pyrargyrite Ag3SbS3 (R3c): calculated and measured properties

Highest zone-center phonon (calculated without LO-TO splitting): calculated: r2SCAN+rVV10 333 cm⁻¹ | expt.: 322 cm⁻¹ (powder, 77 K, infrared absorption)
C12: calculated: r2SCAN+rVV10 31.3 GPa | expt.: 26.3 GPa (pyrargyrite, single crystal)
C11: calculated: r2SCAN+rVV10 49.7 GPa | expt.: 52.7 GPa (pyrargyrite, single crystal)